Relaxed structures from a DFT study of rutile GeO2 (P42/mnm) with Sb on 4.17% of the Ge sites (1.5×10²¹ cm⁻³); periodic array of neutral dopants, at the undoped r2SCAN lattice

They can include metastable forms, forms that only their symmetry keeps from distorting, and reference structures, such as a clean host or a free molecule. Many lattices were held, and may come from another functional.

A doped cell (23 Ge, 48 O and 1 Sb atoms), relaxed in r2SCAN on the undoped crystal's lattice:
72
Lattice="0 8.8233 0 -8.8233 0 0 4.4117 4.4117 8.6103" pbc="T T T"
O -3.045 1.333 0
O -7.434 1.389 0.001
O -1.336 3.04 0.001
O -5.745 3.076 0.001
Ge -4.413 4.409 0.001
Ge -0.001 4.409 0.001
O -3.081 5.741 0.001
O -7.489 5.778 0.001
O -1.391 7.43 0.001
O -5.782 7.486 0.001
Ge -4.413 8.821 0.001
Sb -0.001 8.821 0.001
O -5.268 0.863 1.436
Ge -2.237 2.233 1.447
O -7.959 3.555 1.436
O -3.559 3.556 1.431
O -5.267 5.262 1.431
O -0.867 5.264 1.436
Ge -6.589 6.585 1.448
O -3.558 7.955 1.436
O -0.884 0.879 1.516
Ge -6.587 2.235 1.456
Ge -2.239 6.584 1.456
O -7.942 7.939 1.516
O -5.75 3.072 2.88
O -1.354 3.07 2.874
Ge -4.413 4.409 2.862
Ge -0.001 4.409 2.874
O -3.076 5.747 2.879
O 1.352 5.748 2.875
O -5.752 7.468 2.875
O -1.353 7.469 2.871
Ge -4.413 8.821 2.874
Ge -0.001 8.821 2.937
O -3.075 10.175 2.875
O 1.35 10.173 2.871
O -3.552 3.548 4.285
O 0.859 3.549 4.306
O -5.275 5.27 4.285
O -0.862 5.269 4.306
Ge -2.207 6.615 4.306
Ge 2.205 6.615 4.306
O -3.552 7.961 4.306
O 0.86 7.959 4.327
O -5.273 9.681 4.306
O -0.863 9.682 4.327
Ge -2.207 11.027 4.306
Ge 2.204 11.027 4.306
O -5.764 3.057 5.741
O -1.34 3.056 5.737
Ge -4.413 4.409 5.675
Ge -0.002 4.41 5.738
O -3.062 5.761 5.741
O 1.338 5.763 5.737
O -5.766 7.482 5.737
O -1.338 7.484 5.732
Ge -4.413 8.821 5.738
Ge -0.001 8.821 5.75
O -3.06 10.161 5.737
O 1.335 10.159 5.733
O 3.528 5.291 7.097
O -3.531 12.351 7.096
O -0.856 5.275 7.176
Ge -2.175 6.647 7.156
Ge 2.175 6.645 7.164
O -3.547 7.967 7.176
O 0.853 7.968 7.18
O -0.854 9.675 7.18
O 3.545 9.676 7.176
Ge -2.177 10.997 7.165
Ge 2.172 10.995 7.156
O 0.854 12.368 7.176
